{"compound": "AuScW2O8", "space_group": "P2/c, No. 13", "method": "an optimally tuned hybrid with spin-orbit coupling", "calculated band-gap energy [eV]": 2.1}
{"compound": "MnCo2Ni8", "space_group": "C2/m, No. 12", "method": "r2SCAN", "calculated band-gap energy [eV]": 0.0}
{"compound": "Ca3Pd2Pb2", "space_group": "Pbcm, No. 57", "method": "HSE06", "calculated band-gap energy [eV]": 0.0}
{"compound": "rhombohedral LaGaO3", "space_group": "R-3c, No. 167", "method": "HSE06", "calculated band-gap energy [eV]": 5.6, "expt.": "LaGaO3 (Pnma): band gap = 4.4 eV"}
{"compound": "Zr4CuO2", "space_group": "Cmcm, No. 63", "method": "PBEsol", "calculated band-gap energy [eV]": 0.0}
{"compound": "Mn(BF4)F", "space_group": "Pnma, No. 62", "method": "r²SCAN+U", "calculated band-gap energy [eV]": 5.0}
{"compound": "Ho2VO4(PO4)", "space_group": "I-4m2, No. 119", "method": "HSE06", "remark": "4f levels left out", "calculated band-gap energy [eV]": 4.7}
{"compound": "Nb2O3", "space_group": "C2/c", "method": "r2SCAN", "calculated band-gap energy [eV]": 0.0}
{"compound": "Cu16InGa15Te16S16", "space_group": "P1, No. 1", "method": "r²SCANh", "calculated band-gap energy [eV]": 1.6}
{"compound": "O3-NaCrO2", "space_group": "R-3m, No. 166", "method": "HSE06", "calculated band-gap energy [eV]": 4.9}
{"compound": "chalcopyrite CuGaTe2", "space_group": "I-42d, No. 122", "method": "DD-r²SCANH with spin-orbit coupling", "calculated band-gap energy [eV]": 1.0, "expt.": "band gap = 1.2 eV"}
{"compound": "MgBeSn2P4", "space_group": "I-4, No. 82", "method": "DD-r²SCANH with spin-orbit coupling", "calculated band-gap energy [eV]": 2.0}
{"compound": "Mg8Hg3ZnSe12", "space_group": "P1, No. 1", "method": "HSEsol", "calculated band-gap energy [eV]": 2.3}
{"compound": "Zr26RuO54", "space_group": "Fm-3m, No. 225", "method": "r2SCAN", "calculated band-gap energy [eV]": 2.4}
{"compound": "InAsTe3", "space_group": "P21/m, No. 11", "method": "HSE06", "calculated band-gap energy [eV]": 0.0}
{"compound": "WCo17Si6B3", "space_group": "Amm2, No. 38", "system": "no spin", "method": "r2SCAN", "calculated band-gap energy [eV]": 0.0}